DFT results

| compound | symmetry | system | functional | remark | result | measured |
|---|---|---|---|---|---|---|
| Li2BiNbO6 | R3 | - | PBE+U | - | computed direct gap Eg,dir 1.561 eV | - |
| MgGeN2 | Pna21 | on the lattice of MgSiN2 | HSE06@PBE | - | computed direct gap Eg,dir 4.896 eV | MgGeN2 (Pna21): band gap 4.28 eV (film, optical transmittance) |
| Mn2CoNi | Pmmm | at 12 GPa | GGA-PBE | - | magnetic moment 0.00 μB per atom | - |
| HgZnBr4 | - | sheet | GGA-PBE | - | electron affinity 4.71 eV | - |
| AgAu | Pm-3m | - | PBE+SOC | doubtful | average Fermi velocity 11.01 10⁵ m/s | - |
| MnS | Cmc21 | - | TASK | - | magnetic moment 0.00 μB per atom | - |
| alpha-CsI3Pb | Pm-3m | - | PET-OMAD-S (machine-learned potential) | without LO-TO splitting | ω_max(Γ) 77 cm⁻¹ | - |
| AuGaO6Sn2 | R3 | - | GGA-PBEsol | - | formation energy per atom -1.30 eV/atom | - |
| GaBAsSb | R3m | at 5 GPa | PET-OMAD-S (machine-learned potential) | - | volume 18.3 Å^3/atom | - |
| N3VZr2 | C2/m | - | GGA-PBEsol | - | volume 11.0 Å^3/atom | - |
| Mo3Se3Te5Ti | P3m1 | (0001) biaxial strain, ε = +1.5% | rev-vdW-DF2 | - | electronic DOS in a window of about ±0.4 eV centered on the Fermi energy 0.274 states/eV per atom; elastic strain energy 4.602 meV atom⁻¹; average in-plane stress (tensile positive) 2.153 GPa | - |
| PbSr | Cmcm | - | PET-MAD-S 1.6 (machine-learned potential) | - | formation energy per atom -0.73 eV/atom | - |
| Ba3BiP | P-6m2 | - | GGA-PBE | doubtful: the gap is so narrow that the bands may be inverted | hole effective mass (harmonic mean over directions) 0.957 m0 | - |
| Sr2HfTaO6 | C2/m | - | GGA-PBEsol | - | electronic DOS in a window of about ±0.2 eV centered on the Fermi energy 0.212 states/eV per atom | - |
| AlB7N8 | P-6m2 | at 2 GPa | r2SCAN+D3(BJ) | - | volume 9.3 Å^3/atom | - |
| KLaO6Sn2 | P4/mmm | - | HSE03 | - | computed direct gap Eg,dir 3.015 eV | - |
| Ni5P3Sr | Cmcm | - | GGA-PBE | - | volume 13.6 Å^3/atom | - |
| BiSb | Pm-3m | - | GGA-PBEsol | - | formation energy per atom 0.14 eV/atom | - |
| BiGeSb3Se7 | P3m1 | - | HSE06@PBE | doubtful: the step to a band edge, which was taken from another method's bands, may not hold here | computed VBM–CBM gap 0.22 eV | - |
| TaMoCN | P3m1 | - | r²SCAN | - | volume 10.7 Å^3/atom | - |
| ordered NbAs0.5P0.5 | Cm | -4.5% [100] uniaxial strain, lateral dimensions fixed | r²SCAN | - | electronic DOS in a window of about ±0.4 eV centered on the Fermi energy 0.221 states/eV per atom; elastic strain energy 31.16 meV atom⁻¹; uniaxial stress (tension positive) -13.51 GPa | - |
| ordered Ga0.5Al0.5P | R3m | - | PET-OMAD-S+D3(BJ) (machine-learned potential) | - | volume 19.8 Å^3/atom | - |
| B20 CoSi | - | - | GGA-PBE | - | volume 10.9 Å^3/atom | - |
| SSeW | R3m | - | r2SCAN+D3(BJ) | doubtful | theoretical density 8.501 g/cc; length of lattice vector a 3.233 Å; lattice parameter c 19.09 Å | - |